Simulation summary

## K<sub>4</sub>GeP<sub>4</sub>S<sub>12</sub> (space group C2/c, #15)
DFT-LDA results
cell volume per atom: 23 Å³/atom
measured: volume 25.91 Å³/atom (293 K, diffraction)